Simulation summary

Crystal & Space group & System & Method & V/N [Å3/atom] & experiment \\
\hline
tetragonal lead tetrafluorostannate & - & - & LDA & 15.1 & - \\
CoMnSrAs$_2$ & I$\bar{4}$m2 & -0.8% (001) biaxial strain & MACE-MPA-0 (machine-learned potential) & 18.9 & - \\
TaP & P-6m2 & - & AM05 & 15.4 & - \\
ordered W$_{0.5}$Mo$_{0.5}$O$_3$ & Imma & -0.5% (100) biaxial strain & PET-OMAD-S (machine-learned potential) & 13.8 & - \\
Ni$_2$CoLu$_4$ & P$\bar{3}$ & - & GGA-PBE & 20.0 & - \\
Si3GeSn2 & Imm2 & +2% biaxial strain in the (001) plane & LDA & 24.4 & - \\
SnC$_3$O$_8$ & C2 & - & GGA-PBEsol & 9.4 & - \\
SiGe & P3m1 & +2.4% uniaxial strain along [11-20] & Tersoff (force field) & 21.6 & - \\
WMo$_2$NbS$_8$ & Imm2 & - & GFN1-xTB (tight binding) & 17.1 & - \\
Ga$_3$InSe$_2$S$_2$ & P3m1 & - & optB88-vdW & 25.5 & - \\
ordered Zr$_{0.5}$Ti$_{0.5}$Si & Pmn2$_1$ & -1.2% (001) biaxial strain & GGA-PBE & 16.1 & - \\
ZrNbSi$_2$O$_8$ & Amm2 & pressure: 1.5 GPa & GGA-PBEsol & 10.7 & - \\
triclinic nickel metavanadate & - & under uniaxial strain of +1% in the [001] direction & GGA-PBEsol & 10.5 & unstrained NiV2O6 (P-1): volume = 10.88 Å³/atom (diffraction) \\
SnCo$_2$CaO$_6$ & R32 & pressure: 9 GPa & GGA-PBEsol & 9.4 & - \\
NbTiN$_2$ & P2/m & +0.8% (001) biaxial strain & LDA & 9.8 & - \\
CuNiTi$_2$ & P4/mmm & - & GGA-PBEsol & 13.5 & - \\
4H-silicon carbide & - & -1% (0001) biaxial strain & PET-OMat-S (machine-learned potential) & 10.3 & unstrained SiC (R3m): volume = 10.33 Å³/atom (diffraction) \\
Zn6PAs3 & R-3m & - & PET-MAD-S 1.6 (machine-learned potential) & 19.5 & - \\
CdBe4SSe4 & Imm2 & - & GGA-PBEsol & 18.2 & - \\
SiGe$_5$ & I$\bar{4}$m2 & - & GGA-PBEsol & 22.4 & - \\
cubic diamond (carbon) & - & pressure: 4 GPa & SCC-DFTB (tight binding) & 5.6 & C (Fd-3m) at ambient pressure: volume = 5.67 Å³/atom (303 K, diffraction) \\
beta-Sn3N4 & P63/m & -2% biaxial strain in the (0001) plane & PET-OMAD-S+D3(BJ) (machine-learned potential) & 15.9 & - \\
wurtzite gallium(III) nitride & - & pressure: 7.5 GPa & GGA-PBE & 11.3 & GaN (P63mc) at ambient pressure: volume = 11.52 Å³/atom (diffraction) \\
GaSb (gallium antimonide) & P6$_3$/mmc & - & PET-OMat-S (machine-learned potential) & 24.5 & - \\
BiInCs$_2$Cl$_6$ & P4/mmm & - & GGA-PBEsol & 33.8 & - \\
ScZnTlC2 & P-4m2 & - & GGA-PBE & 17.4 & - \\
Co$_4$CdMgO$_8$ & F$\bar{4}$3m & - & CHGNet 0.3.0 (machine-learned potential) & 10.5 & - \\
MgN$_2$ & I4/mmm & - & PET-OMAD-S (machine-learned potential) & 9.6 & - \\
BaSrOS & P4/mmm & - & MACE-MPA-0+D3(BJ) (machine-learned potential) & 24.7 & - \\
AgP$_2$VSe$_6$ & C2 & - & PBE+D3(BJ) & 22.5 & volume = 23.35 Å³/atom (diffraction) \\
AlTi$_3$N & Pm$\bar{3}$m & +1.5% (001) biaxial strain & GGA-PBE & 14.3 & - \\
HfLuNO$_2$ & Pmma & - & MACE-MPA-0 (machine-learned potential) & 13.4 & - \\